Computed values

Q: What does HISS give for Au9CoAg2 [C2/m]?
A: The net magnetization is 0.17 Bohr magnetons per atom.

Q: What does PBEsol give for Sn2Au5Pd3Sr4Ge6 [Fmm2]?
A: The electronic DOS in a window of about ±0.4 eV centered on the Fermi energy is 0.434 states/eV per atom.

Task: estimate the HISS result for PdCo6Fe [Pmm2].
Answer: net magnetization 1.82 Bohr magnetons per atom

Q: What does WC give for Nb2Ag2MgBaO8 [P-3] (remark: doubtful: it includes the strain energy of another functional's geometry)?
A: The E_f is -2.22 eV atom⁻¹.

Q: What does r2SCAN give for BaBF5 [Pmn21] (+1.5% biaxial strain in the (001) plane, other dimensions held)?
A: The elastic strain energy is 1.093 meV per atom and the mean biaxial stress (tension positive) is 1.652 GPa.

Task: estimate the HSE06 result for SrCaF4 [Cmcm].
Answer: calculated minimum direct energy gap 7.448 eV

Q: What does PBEsol give for Au3AsSe4 [P-43m] (remark: without LO-TO splitting)?
A: The ω_max(Γ) is 185 cm-1.

Task: estimate the r²SCANh result for MoS2 [P-6m2].
Answer: calculated minimum direct energy gap 2.260 eV and median photon energy of the optical transitions 4.836 eV

Task: estimate the MS-PBEl result for TiK2N2 [P-3m1].
Answer: electronic DOS in a window of about ±0.2 eV centered on the Fermi energy 0.463 states/eV per atom

Q: What does r2SCAN give for Ga2AlTi6N3 [C2/c]?
A: The electronic DOS in a window of about ±0.4 eV centered on the Fermi energy is 0.438 states/eV per atom and the ΔE relative to the C2/m ordered structure (67% unlike pairs) is 0.002 meV per atom.

Task: estimate the HSE06 result for Ag4Mo [I4/mmm].
Answer: V/N 16.8 Å³/atom

Q: What does SCAN give for Zn2PbCs2S4 [C2/m] (+1.6% biaxial strain in the (001) plane)?
A: The electron effective mass is 0.50 m_0.

Q: What does r2SCAN give for GaNiSc [P-62m] (+3% uniaxial strain along [1-100])?
A: The avg. transverse strain εT is -1.040 %.

Task: estimate the HSE06 result for PtSnTi2S8 [P3m1].
Answer: calculated minimum direct energy gap 1.176 eV and hole effective mass (harmonic mean over directions) 1.374 m_0

Task: estimate the PBEsol result for Ga2Sb2NP3 [P3m1].
Answer: E_f 0.09 eV atom⁻¹

Experimentally, Ni2B (I4/mcm) at ambient pressure has a volume of 8.82 Å³/atom (diffraction).
Task: estimate the r2SCAN result for Ni2B [Immm] (at 4 GPa).
Answer: V/N 9.2 Å³/atom

Task: estimate the vdW-DF-cx result for brannerite-type ZnV2O6 [C2/m] (-1% uniaxial strain along [001]) (remark: doubtful).
Answer: electron effective mass 1.60 m_0

Q: What does SevenNet-0 (machine-learned potential) give for ZnCuF5 [C2/m] (remark: without LO-TO splitting)?
A: The ω_max(Γ) is 561 cm-1.

Task: estimate the mBEEF result for MnLaSbO6 [P312] (+2% biaxial strain in the (0001) plane).
Answer: highest spin moment of any atom 2.826 μ_B

Experiment gives NbBaO3 (perovskite, Pm-3m) at ambient pressure a = 4.085 Å (first of two samples, powder diffraction).
Task: estimate the r2SCAN result for cubic perovskite NbBaO3 [Pm-3m] (at 6 GPa).
Answer: unit cell dimension a 4.058 Å, theoretical density 6.912 g/cm3, average nearest-neighbor distance 2.197 Å, minimum distance from Ba to its nearest neighbors 2.870 Å, maximum first-shell bond length around barium 2.870 Å and volume change -2.994 %

Q: What does evGW@r²SCAN give for CuAu-I ordered In0.5Ga0.5As [P-4m2]?
A: The onset of the high-absorption region (α ≥ 10/μm) is 2.197 eV, the reflectivity at 589 nm is 34.78 %, the optical constant n at 589 nm is 3.834, the optical extinction coefficient at a wavelength of 589 nm is 0.388, the optical constant n at 193 nm is 1.812 and the optical extinction coefficient at a wavelength of 193 nm is 2.735.

In experiments on TiSi2 (face-centred orthorhombic, Fddd) at ambient pressure, the band gap is 0 eV (a metal, no gap).
Q: What does WC give for C40 TiSi2 (at 3 GPa)?
A: The calculated band gap is 0.00 eV.

Q: What does rVV10 give for CH3N3O2Se [P-1] (remark: without LO-TO splitting)?
A: The ω_max(Γ) is 3096 cm-1.

Q: What does r2SCAN give for Nb3HfO8 [R-3m] (+1% biaxial strain in the (0001) plane)?
A: The unit cell dimension a is 3.622 Å, the c-axis lattice parameter is 33.00 Å, the theoretical density is 7.777 g/cm3, the average nearest-neighbor distance is 2.117 Å, the minimum distance from Hf to its nearest neighbors is 2.155 Å and the maximum first-shell bond length around hafnium is 2.208 Å.